SnSe2 (space group I-42d) by G₀W₀@r2SCAN -> calculated band gap by G0W0 2.25 eV; vs measured: SnSe2 (P-3m1): band gap 1.2 eV (300 K, optical absorption)